First-principles data

alpha-cristobalite silicon(IV) oxide (space group P41212) | HSE06 | calculated least direct gap 7.51 eV; vs expt.: SiO2 (P42/mnm): optical gap 8.75 eV (single crystal, 290 K, optical absorption threshold)
Pd11Ge2Te2 (space group Fd-3m) | r2SCAN+rVV10 | volume 15.7 Å³/atom
CaRh(OH)Te2 (space group P3m1) | r2SCAN+rVV10 | net magnetic moment 0.00 μB/atom
Zr5Si4 (space group P63/mcm) | r2SCAN | formation energy -0.86 eV/atom; vs expt.: Zr5Si4 (P41212): formation enthalpy -195.3 kcal/mol, or -0.941 eV/atom (298 K)
GeF2 (germanium(II) fluoride) (space group P212121) | HSE06 | calculated band gap 5.19 eV
Sr2CaAlO4F (space group Ima2) | HSEsol | net magnetic moment 0.00 μB/atom
LaAcN2 (space group R-3m) | r2SCAN+rVV10 | formation energy -1.46 eV/atom
Sr4Ni3O10 (space group P21/c) | r2SCAN | formation energy -2.05 eV/atom
Zn3Ga10GeAs14 (space group C2) | r2SCAN | density 5.28 g/cm³ | energy above competing phases 26 meV/atom | cohesive energy 3.11 eV/atom | states at Fermi level 0.22 per eV per atom
Ba3Zr2S7 (space group C2) | HSE06 | calculated least direct gap 1.51 eV; vs expt.: Ba3Zr2S7 (P42/mnm): band gap 1.28 eV (single crystal, 295 K, photoluminescence peak)
CeY2Nb3O12 (space group C2/c) | r2SCANh | calculated band gap 1.97 eV
GeO2 (space group Pbcn) | r2SCAN | formation energy -1.78 eV/atom; vs expt.: GeO2 (hexagonal, P3121): formation enthalpy -551 kJ/mol (298 K)
LaPdGe (space group P63/mmc) | r2SCAN | net magnetic moment 0.00 μB/atom
BeSe (beryllium selenide) (space group P42/mnm), (3 0 1)-oriented surface | r2SCAN | surface energy 0.43 J/m2
Ra2BaLaPd4 (space group Pmm2) | r2SCAN | elongation of the equilibrium shape 1.05 | flatness of the equilibrium shape 1.29 | share of the equilibrium shape on its main form of face 29 % | mean surface energy of the equilibrium shape 0.52 J/m² | formation energy of a 5 nm particle -0.421 eV per atom | sphericity of the equilibrium shape 0.92
Ag3TiTaS6 (space group P3), chlorine on the sulfur site | the study of a defect (r2SCAN+rVV10, against HSE06's band edges, with one trapped carrier's self-interaction removed) | defect's formation energy in mid-gap, under the growth that favours it 0.14 eV